DFT results

Within GGA-PBE, tantalum pentoxide (No. 55) is found to have a calculated VBM–CBM gap of 3.10 eV. In the lab, Ta2O5 (phase not stated) shows a band gap of 4.0 eV. Within GGA-PBE, wurtzite ZnO (P63mc) (+1.6% uniaxial strain along [1-100]) is found to have a calculated VBM–CBM gap of 0.72 eV. In experiments on unstrained ZnO (P63mc), the band gap is 3.2 eV (300 K). t-hafnium oxide (+0.75% equibiaxial strain in (001)) was studied in GW (G0W0 from LDA), where its calculated VBM–CBM gap equals 6.35 eV. In experiments on unstrained HfO2 (phase not stated), the band gap is 5.5 eV. Within r²SCAN, Sc6MgCdC2 (Fm-3m) is found to have a calculated VBM–CBM gap of 0.00 eV. Ga2SbAs (No. 115) (+3% equibiaxial strain in (100)) was studied in AM05, where its calculated VBM–CBM gap equals 0.00 eV. As measured, unstrained GaAs0.5Sb0.5 (alloy, F-43m) has a band gap of 0.81 eV. cubic perovskite calcium hafnate was studied in HSE06@PBE, where its calculated VBM–CBM gap equals 5.36 eV. Na5Cd2As3 (I4/mmm) was studied in HSE06, where its calculated VBM–CBM gap equals 0.59 eV. Within GW (G0W0 from PBE), cubic perovskite barium zirconate is found to have a calculated VBM–CBM gap of 4.75 eV. Measurements on BaZrO3 (Pm-3m) find a band gap of 4.8 eV (cubic perovskite, powder, UV-visible spectroscopy).